Simulation summary

Formula  Symmetry  Case  observed  Functional  Result
rhombohedral WMgN2  R3m, #160  -  -  r2SCAN+rVV10  formation energy from the elements -1.1 eV/atom
monoclinic V2Ti3MgSi2O16  C2/m, #12  ion: H, by: interstitial, directions: 1  -  a learned potential (on structures that it relaxed and DFT didn't)  lowest barrier to long-range interstitial H migration from a machine-learned interatomic potential 0.06 eV
CdI2-type hafnium(IV) sulfide  -  -  band gap 2.0 eV (1T layered)  HSE06  calculated smallest valence-to-conduction band separation at the same k-point 2.81 eV; calculated electronic band gap Eg with SOC included 1.94 eV
orthorhombic Al4Ga7CuTi4  Immm, #71  -  -  r²SCAN  atomic volume 15 Å³/atom